Simulation summary

crystal & space group & system & functional & remark & result & expt. \\
\hline
testibiopalladite (PdSbTe) & - & (001) surface plane, t$_{film}$ = 13.3 Å & r²SCAN & - & electronic DOS in a window of about ±0.2 eV centered on the Fermi energy 0.408 states/eV per atom & - \\
Bi$_{3}$SbS$_{2}$Te$_{4}$ & Cm & - & LDA & - & heat of formation -0.25 eV atom⁻¹ & - \\
α′-Ag$_{3}$In(111) surface & - & t$_{film}$ = 4.9 Å & LDA (VWN) & doubtful: it includes the strain energy of another functional's geometry & surface formation energy 0.99 J/m² & - \\
L12 TiNi$_{3}$ & - & - & PET-OMat-S (machine-learned potential) & - & bulk modulus B 194 GPa & - \\
CsKF$_{2}$ & P4/mmm & neutral missing Cs atom, 32-atom host supercell, chemical potentials taken from the elemental phases & SevenNet-0+D3(BJ) (machine-learned potential) & - & E$_{f}$ 4.33 eV & - \\
zinc blende ZnS(110) surface & - & t$_{film}$ = 9.6 Å & revPBE+D3 & - & EA 3.56 eV & electron affinity = 3.8 eV ((110) face, photoemission ionisation energy minus band gap) \\
In6GaB2Al3Sb12 & P1 & - & GGA-PBE & doubtful: it includes the strain energy of another functional's geometry & heat of formation 0.06 eV atom⁻¹ & - \\
LiCaMg$_{2}$(110) surface & P4/mmm & t$_{film}$ = 10.2 Å & PET-MAD-S 1.6 (machine-learned potential) & - & surface formation energy 0.57 J/m² & - \\